Simulation summary

Compound & Space group & Case & Theory & Result & experiment \\
\hline
ordered Hf₀.₇₅Zr₀.₂₅Se₂ & #115 & - & PBE & average volume per atom 24.0 Å³/atom & - \\
LiMn & #221 & - & PET-OMat-S (machine-learned potential) & ΔEf 0.46 eV atom⁻¹ & - \\
ordered Hf₀.₂₅Zr₀.₇₅S₂ & #115 & - & LDA & ΔEf -1.51 eV atom⁻¹ & - \\
Pb₄IrPd₃La₂ & #99 & - & PBE & average DOS within approximately ±0.2 eV of the Fermi level 0.686 states/eV per atom & - \\
YGa2Al3N6 & P3m1 & +3% biaxial strain in the (11-20) plane & PET-OMAD-S (machine-learned potential) & strain-induced change in total energy 21.65 meV atom⁻¹; average in-plane normal stress (+ tensile, − compressive) 9.607 GPa & - \\
WNbTa₂C₃ & #160 & under 10 GPa & PBEsol & average volume per atom 11.5 Å³/atom & - \\
wurtzite CdTe & P63mc & - & PBE0 & theoretical min. direct gap 2.154 eV & CdTe (P63mc): band gap = 1.47 eV (film, UV-Vis absorption) \\
ordered Zr₀.₅Ti₀.₅O₂ & #13 & -1.2% isotropic strain within the (001) plane & PBEsol & average volume per atom 12.7 Å³/atom & - \\
Pt₂MoSi₃ & #26 & ε_[001] = -2.25%, uniaxial & PBE & average volume per atom 14.8 Å³/atom & unstrained Pt2MoSi3 (Pmc21): volume = 14.57 Å³/atom (293 K, diffraction) \\
LiBaTeF & #129 & - & PBE+D3(BJ) & wavenumber of the lowest-lying optical phonon at the Brillouin zone centre (negative if imaginary) 74.74 cm^-1 & - \\
TaSiC₂ & #160 & - & PET-OMAD-S (machine-learned potential) & Hill shear modulus 88.50 GPa; Young's modulus E in the Hill approximation 232.1 GPa; C11 360.0 GPa; C12 110.8 GPa; C13 129.9 GPa; C33 388.1 GPa & - \\
Ni3Cu3Sn2 & Pm & -3% biaxial strain in the (001) plane & PBE & lattice constant a 4.537 Å; unit cell dimension b 4.187 Å; unit cell dimension c 5.644 Å; calculated density 9.357 g cm⁻³; avg. NN distance rNN 2.582 Å; distance from tin to the closest atom in its first coordination shell 2.619 Å & - \\
ZnS & #186 & input structure: variant 1 in space group P63mc & mBJ & theoretical band-gap energy 3.74 eV & ZnS (β, F-43m): band gap = 3.6 eV (0 K) \\
MoSi & #65 & - & PBE+SOC & average DOS within approximately ±0.2 eV of the Fermi level 0.710 states/eV per atom & - \\
Ni₂Co₂SiGe₃ & #6 & ε_[010] = -1%, uniaxial & PBEsol & lattice constant a 5.308 Å; unit cell dimension b 3.220 Å; unit cell dimension c 5.877 Å; calculated density 7.955 g cm⁻³; avg. NN distance rNN 2.299 Å; distance from nickel to the closest atom in its first coordination shell 2.281 Å & - \\
SnZnNa₂O₄ & #1 & - & MACE-MPA-0+D3(BJ) (machine-learned potential) & ΔEf -1.85 eV atom⁻¹ & - \\